Computed values

When LaMnSi₂ (#63) is calculated with PBEsol+DMFT, the largest lasting moment of a d shell in the paramagnet is 2.001 μB and the largest instantaneous moment of a d shell is 2.655 μB. When Sc2PdZn (Fm-3m) is calculated with r2SCAN (remark: doubtful: differences from other cells or methods may come from unequal k-meshes, smearings or other settings), the lowest optical phonon at the zone centre (negative if imaginary) is 78.26 cm⁻¹. As measured, WO2 (P21/c) has a volume of 11.09 Å³/atom (diffraction). We ran PBEsol on rutile WO2 (P42/mnm) and found that its volume is 11 Å³ per atom. When Y4SnPTe2 (Imma) (C2/m order with 62% unlike pairs) is calculated with r2SCAN+SOC (remark: doubtful: it includes the strain energy of another functional's geometry), the energy relative to the P2/m order with 46% unlike pairs is 74.42 meV/atom. We ran MACE-MPA-0 (machine-learned potential) on MoFeCoGe (F-43m) and found that its elastic constant C11 is 225.7 GPa, its elastic constant C12 is 252.6 GPa and its elastic constant C44 is 78.80 GPa. When Hf₅Zn₄Al (#123) is calculated with WC, the volume is 18 Å³ per atom. When Ru₃Ir₂Si₅ (#12) is calculated with LDA (remark: doubtful: it includes the strain energy of another functional's geometry), the formation energy is -0.6 eV per atom. We ran LDA on NiB4 (R-3m) (-0.8% biaxial strain in the (0001) plane) and found that its volume is 7 Å³ per atom. We ran r2SCAN on CaLiGa₃ (#119) (lattice parameters set to CaZnGa₃ values) and found that its elastic constant C33 is 108.0 GPa, its elastic constant C44 is 38.31 GPa, its Poisson's ratio (Hill average) is 0.219, its longitudinal speed of sound in a polycrystal is 4.926 km/s, its transverse speed of sound in a polycrystal is 2.954 km/s and its elastic Debye temperature is 364.2 K. When ordered LaIn₀.₅Ga₀.₅CO (#156) is calculated with DD-r2SCANH, the computed band gap is 2.3 eV. When TiVAs (#189) is calculated with r2SCAN, the density is 6.384 g/cm³, the mean distance to the nearest neighbour is 2.543 Å, the lattice constant a is 6.725 Å, the lattice constant c is 3.461 Å and the mean distance from the V site to its 12 nearest neighbours is 2.788 Å. Measurements on TiSi2 (Fddd) find a formation enthalpy of -42.9 kcal/mol (298 K). We ran OFR2 on C49 TiSi₂ (#63) (remark: doubtful: it includes the strain energy of another functional's geometry) and found that its formation energy is -0.5 eV per atom. When S (orthorhombic (rhombic), Fddd) at ambient pressure is measured, the highest zone-centre phonon is 477 cm⁻¹ (100 K, Raman-active Ag internal mode, Raman scattering). When S (I4/mmm) (at 3 GPa) is calculated with rVV10 (remark: without LO-TO splitting), the highest zone-center phonon frequency is 708 cm⁻¹. When A15 Ti₃Ir (#223) is calculated with GAM, the density of states within about 0.2 eV of the Fermi level is 1.311 states/eV per atom. When TaAg₈ (#139) (+0.8% isotropic strain within the (001) plane) is calculated with PBEsol, the density of states within about 0.2 eV of the Fermi level is 0.633 states/eV per atom, the energy relative to the unstrained cell is 0.350 meV/atom and the mean in-plane stress, positive in tension is 0.323 GPa. When Pt₂NiAl₃ (#115) (pressurized to 8 GPa) is calculated with PET-OMat-S (machine-learned potential), the volume is 16 Å³ per atom. We ran r2SCAN on Pt7In3 (C2/m) (+0.8% uniaxial strain along [010]) and found that its volume is 17 Å³ per atom. When unstrained AgGaO2 (3-layer polytype, R-3m) is measured, the band gap is 2.5 eV (powder, diffuse reflectance). We ran TASK on alpha-AgGaO₂ (+1.6% axial strain in the [0001] direction) and found that its computed band gap is 1.6 eV. When Y2AuPd3 (P4mm) is calculated with TM (remark: doubtful), the density of states within about 0.2 eV of the Fermi level is 0.443 states/eV per atom. When NbInF₃ (#221) is calculated with PBEsol, the formation energy is -1.7 eV per atom. We ran PBEsol on SrAg₂SiO₃Se (#1) (remark: doubtful: it relaxed to a cell whose proportions differ from the given one's by over 8%) and found that its formation energy is -1.6 eV per atom. We ran r2SCAN on MgPbZnSe₃ (#156) and found that its hole mass (harmonic mean over directions) is 0.311 m_e. We ran r2SCAN+D3(BJ) on BaF₂ (#194) (pressurized to 16 GPa) and found that its hole mass (harmonic mean over directions) is 1.939 m_e and its median energy of the optical transitions is 14.30 eV. When PtCo₂Cu₂Al₅ (#12) is calculated with MACE-MPA-0 (machine-learned potential) (remark: without LO-TO splitting), the highest zone-center phonon frequency is 350 cm⁻¹. We ran HSE12s on ordered Hf₀.₈Zr₀.₂Ag (#123) and found that its computed band gap is 0.0 eV. We ran PBEsol on In₆AlPSb₆ (#44) and found that its computed band gap is 0.0 eV. We ran r2SCAN on PdAu₆ (#166) and found that its volume is 17 Å³ per atom. We ran r2SCAN+rVV10 on Cd4Pd2GaAl (P-6m2) and found that its density of states within about 0.2 eV of the Fermi level is 0.212 states/eV per atom. When MnPd₁₁ (#71) (-1.6% isotropic strain within the (001) plane) is calculated with PBEsol (remark: not the ground state), the longest distance from Pd to its first shell of neighbours is 2.774 Å and the strain normal to the (001) plane is 2.314 %. We ran PBEsol on TiMo₂Ni (#166) and found that its formation energy is 0.2 eV per atom. We ran rVV10 on SbSe₂ (#12) (+1% isotropic strain within the (001) plane) and found that its volume is 29 Å³ per atom. We ran PET-OMat-S (machine-learned potential) on Cs₂KRhCl₆ (#225) and found that its volume is 31 Å³ per atom.